IrMoPt (I4mm, #107) | DFT-LDA | volume 14.6 Å³ per atom
Ge4P4Ru (P1, #1), biaxial ε_∥ = +1.5%, (001) plane | r²SCAN | volume 18.5 Å³ per atom
AsB6P2Sb3 (P3m1, #156), biaxial ε_∥ = -1.6%, (10-10) plane | HISS | volume 14.4 Å³ per atom
Al6CoGa2 (P-62m, #189) | r²SCAN | volume 15.6 Å³ per atom
BHf5N4 (I4/m, #87), at p = 3 GPa | r2SCAN+rVV10+SOC | volume 11.8 Å³ per atom
AlIrRhTa (I-4m2, #119) | r2SCAN+SOC | volume 14.8 Å³ per atom
AsPRh3 (I2_12_12_1, #24) | HSE | volume 14.3 Å³ per atom
Pd3Zn (Pmmm, #47) | r2SCAN+SOC | volume 14.5 Å³ per atom
CaMgN2Rh2 (P4/mmm, #123) | PET-OMAD-S (machine-learned potential) | volume 13.8 Å³ per atom
CoFeSb (P4/nmm, #129) | r2SCAN+rVV10 | volume 15.6 Å³ per atom
BeO (I4/m, #87), biaxial ε_∥ = +3%, (001) plane | r²SCAN | volume 8.4 Å³ per atom [measured: unstrained BeO (P63mc): volume = 6.90 Å³/atom (diffraction)]
HfO3Sr (Cmcm, #63) | r2SCAN+D3(BJ)-ATM | volume 13.4 Å³ per atom
AlGa3N3Sb (Cm, #8), biaxial ε_∥ = -1.2%, (001) plane | HSE | volume 14.3 Å³ per atom
Al5AsN2Sb2 (Cm, #8) | PET-MAD-S 1.6 (machine-learned potential) | volume 18.5 Å³ per atom
CHfNZr (I-4m2, #119) | r²SCAN | volume 12.3 Å³ per atom
Ag2GeHgTe4 (I-42m, #121) | HSE | volume 32.3 Å³ per atom
K4Pd2Se3Te (Cm, #8) | GGA-PBEsol | volume 27.8 Å³ per atom
tau-AlMn | MACE-MPA-0 (machine-learned potential) (remark: doubtful: it relaxed to a cell whose proportions differ from the given one's by over 8%) | volume 13.3 Å³ per atom
hexagonal GeSb4Te7 (P-3m1, #164), +1.6% uniaxial deformation along [1-100] | rVV10 | volume 33.3 Å³ per atom
Ba2ErO6P (Fm-3m, #225) | OFR2 | volume 12.7 Å³ per atom
STeY2 (R-3m, #166) | r²SCAN | volume 25.1 Å³ per atom
FeLa2NaO6 (R-3, #148) | r2SCANh | volume 12.2 Å³ per atom
Br5ClCsLiTe (P1, #1) | r²SCAN | volume 38.3 Å³ per atom
rock-salt NbC (Fm-3m), +0.75% uniaxial strain along [111] | BEEF-vdW | volume 11.3 Å³ per atom [measured: unstrained NbC (Fm-3m): volume = 11.16 Å³/atom (diffraction)]